First-principles data

| crystal | space group | case | functional | volume per atom [Å^3/atom] | expt. |
|---|---|---|---|---|---|
| Ba2Pt2AgZn | P-4m2, tetragonal | - | r2SCAN meta-GGA | 25.5 | - |
| ZnHf4N3 | P63/mmc | - | r2SCAN meta-GGA | 13.5 | - |
| Cu2S | P43212 | - | r2SCAN+rVV10 | 14.3 | volume 15.02 Å³/atom (diffraction) |
| Sc2B3C3 | P63/mcm | - | r2SCAN meta-GGA | 9.4 | - |
| Sr3GaSb3 | P21/c | - | r2SCAN+rVV10 | 33.6 | volume 33.64 Å³/atom (diffraction) |
| BeInAl2AsSe4 | P1, triclinic | - | r2SCAN+rVV10 | 23.6 | - |
| Cu16ZnGa6SnB8S32 | P-4, tetragonal | - | r2SCANh | 16.4 | - |
| Sc32N31 | Pm-3m, cubic | no spin | r2SCAN meta-GGA | 11.6 | - |
| BaZn3(NH2)3F5 | P1, triclinic | - | HSE06 hybrid DFT | 13.9 | - |
| TiNb3S6 | Pm | - | r2SCAN+rVV10 | 17.9 | - |
| Th7Co4Ge2Si7 | P21/m, monoclinic | - | r2SCAN meta-GGA | 20.6 | - |
| IrPd8Au3Sb12 | P-31m, trigonal | - | r2SCAN meta-GGA | 21.3 | - |
| MgTiTeO6 | P42nm, tetragonal | - | r2SCAN meta-GGA | 10.8 | - |
| Au6In5GeSe12 | P1, triclinic | - | r2SCAN meta-GGA | 28.5 | - |
| BaLa3Ru7IrB8 | P-1, triclinic | - | r2SCAN meta-GGA | 15.3 | - |
| Th4HfGe3 | I4/mcm | - | DFT (PBEsol) | 24.0 | - |
| CsSc4N2Te3 | P4/mmm, tetragonal | - | r2SCAN meta-GGA | 24.6 | - |
| ZnBeTe2 | R3m, rhombohedral | - | HSEsol | 24.9 | - |
| Hf4Ta4GeSi8As3SeS3 | P4mm, tetragonal | - | r2SCAN meta-GGA | 16.6 | - |
| VSb4S8 | I-4m2, tetragonal | - | r2SCAN meta-GGA | 26.6 | - |
| Eu2MoO6 | C2/c, monoclinic | - | r2SCAN meta-GGA | 13.4 | - |
| Sr2Ga2Se5 | Pbca, orthorhombic | - | r2SCAN+rVV10 | 26.4 | - |
| Na15W4O20 | P-1, triclinic | - | r2SCAN+U | 12.3 | - |
| MgZnMoO5 | C2/m, monoclinic | - | r2SCAN meta-GGA | 14.0 | - |
| Sn13Ge4 | Fd-3m, cubic | - | r2SCAN meta-GGA | 37.1 | - |
| Cu12Hg5InSn5BTe24 | P1, triclinic | - | HSEsol | 28.6 | - |
| KSr2SmS4 | Cmmm, orthorhombic | - | r2SCAN meta-GGA | 27.2 | - |
| Cs2CuP | Cmcm, orthorhombic | - | r2SCAN+rVV10 | 31.9 | - |
| Ba2LaTaO6 | P21/c, monoclinic | - | r2SCAN meta-GGA | 16.2 | - |
| K2ZnMo2O8 | P-3m1, trigonal | - | r2SCAN meta-GGA | 17.6 | - |
| olivine-type LiMgAsO4 | - | - | r2SCAN+U | 10.8 | - |
| NbCoSi | P-62m, hexagonal | - | r2SCAN meta-GGA | 13.4 | - |